{"compound": "rutile magnesium fluoride", "space_group": "No. 136", "experimental value": "highest zone-centre phonon 515 cm⁻¹ (polarized Raman scattering at room temperature)", "method": "r2SCAN", "remark": "without LO-TO splitting", "maximum zone-center phonon frequency (no LO-TO splitting) [1/cm]": 517}
{"compound": "iron pyroborate", "space_group": "No. 2", "system": "structure optimized with r2SCAN+U", "experimental value": "band gap 3.6 eV (absorption edge from diffuse reflectance)", "method": "G₀W₀@r²SCAN with spin-orbit coupling", "calculated Eg [eV]": 2.90}
{"compound": "tin selenohypodiphosphate", "space_group": "No. 14", "system": "lattice parameters and atomic positions from r2SCAN+rVV10", "experimental value": "band gap 1.73 eV (single crystal)", "method": "CAM-B3LYP", "calculated minimum direct band gap [eV]": 4.42}
{"compound": "lutetium nickel borocarbide", "space_group": "No. 139", "method": "BEEF-vdW", "magnetic moment [Bohr magnetons per atom]": 0.00}
{"compound": "TaFe₂", "space_group": "No. 194", "experimental value": "a = 4.8, c = 7.84 Å (MgZn2 type (C14))", "method": "r²SCAN+D3", "unit cell dimension a [Å]": 4.841, "lattice parameter c [Å]": 7.872}
{"compound": "B1 rubidium fluoride", "experimental value": "bulk modulus 26.2 GPa (NaCl structure, 298 K, adiabatic)", "method": "BLYP", "B0 [GPa]": 23}
{"compound": "cubic Sc2O3", "space_group": "Ia-3", "experimental value": "volume 11.80 Å³/atom (diffraction)", "method": "vdW-DF-cx", "mean atomic volume [Å^3/atom]": 11.8}
{"compound": "yttrium nickel borocarbide", "space_group": "No. 139", "experimental value": "C33 256.1 GPa (77 K, ultrasonic phase method), C44 64.3 GPa (77 K, ultrasonic phase method), C66 142 GPa (300 K, ultrasound)", "method": "rVV10", "C33 [GPa]": 264, "C44 [GPa]": 59.8, "C66 [GPa]": 124}
{"compound": "rock-salt EuS", "space_group": "Fm-3m", "experimental value": "refractive index 2.42 (cubic, at 4f-5d absorption edge)", "method": "HSE06+D3", "remark": "of the electrons alone, at long wavelengths", "optical index n": 2.67, "birefringence δ": 0.000}
{"compound": "chalcopyrite zinc germanium arsenide", "space_group": "No. 122", "method": "rVV10", "C33 [GPa]": 87.9, "C44 [GPa]": 45.7, "C66 [GPa]": 44.7}
{"compound": "calcite-type gallium borate", "space_group": "No. 167", "method": "r²SCANh", "calculated minimum direct band gap [eV]": 6.14}
{"compound": "BaNd₂CuO₅", "space_group": "No. 127", "method": "B3LYP", "remark": "4f levels left out", "calculated Eg [eV]": 3.55}